rhombohedral BaBiO<sub>3</sub>
functional: rMS-RPBEl
mean atomic volume: 17.1 Å³ per atom
observed: volume 16.58 Å³/atom (diffraction)

FePdP in P4/nmm, (100) face, 7.2 Å film
functional: DFT-HSE06
work function Φ: 5.02 eV

CoCu<sub>4</sub> in R-3m
functional: MEAM (force field)
elastic stiffness coefficient c<sub>44</sub>: 45.21 GPa
ν<sub>H</sub>: 0.343
polycrystalline longitudinal sound velocity: 5.153 km/s
polycrystalline shear wave velocity: 2.522 km/s
elastic-constant Debye temperature T<sub>D</sub>: 371.4 K

AlInB<sub>2</sub>Sb<sub>3</sub>As in Cm
functional: rev-vdW-DF2
formation energy per atom: 0.28 eV atom⁻¹

CoRh3As4S4 in R3
functional: DFT-HSE06
calculated electronic band gap: 1.86 eV

W<sub>2</sub>Si in Fddd, Al-for-Si substitution (Al<sub>Si</sub>), 1 in 12
functional: DFT-HSE06
electronic density of states near the Fermi level (within about 0.4 eV): 0.369 states/eV per atom

Ti2Rh in I4/mmm, K on the Ti site, 1 in 18
functional: DFT-HSE06
electronic density of states near the Fermi level (within about 0.4 eV): 0.494 states/eV per atom

Ag<sub>4</sub>InBi in F-43m, neutral Ag-on-In antisite (Ag<sub>In</sub>), 24-atom cell, from the pure elements
functional: PET-OMAD-S (machine-learned potential)
E<sub>f</sub>: 0.47 eV

LaY<sub>2</sub>Ni<sub>4</sub>Zn<sub>2</sub> in C2/m, (010) face, 6.2 Å film
functional: vdW-DF3-opt1
work function Φ: 3.59 eV

NbW<sub>4</sub> in C2/m, (110) face, 12.7 Å film
functional: SCAN+rVV10
work function Φ: 4.57 eV

BaPdCl<sub>4</sub> in Pbcn, (010) face, 6.2 Å film
functional: DFT-HSE06
ionization energy: 7.01 eV

Pd<sub>3</sub>PtS<sub>8</sub> in C2/m
functional: DFT-r2SCAN
remark: doubtful: the cell and its end members may not have kept one structure
excess enthalpy over a mechanical mixture of Pnnm PtS<sub>2</sub> and Pnnm PdS<sub>2</sub>: 11.64 meV per atom

Y<sub>2</sub>ZnAl in P4/mmm, (110) face, 7.5 Å film
functional: DFT-HSE06
electronic density of states near the Fermi level (within about 0.2 eV): 0.589 states/eV per atom

LaSnO in P4/nmm
functional: r2SCAN+rVV10
mean atomic volume: 23.1 Å³ per atom

Sc3GaAl2N6 in P-3m1, neutral Sc vacancy (site 2 of 2), 48-atom cell
functional: DFT-r2SCAN
remark: doubtful: the moment doesn't fit the electron count, so bands are partly filled on this k-mesh
total magnetization of the cell: 2.331 μ_B
maximum local spin moment: 0.213 μ_B

Hf<sub>3</sub>TiPd<sub>2</sub> in P4mm, (110) face, 6.8 Å film
functional: DFT-HSE06
remark: doubtful: it includes the strain energy of another functional's geometry
γ<sub>surf</sub>: 1.97 J/m2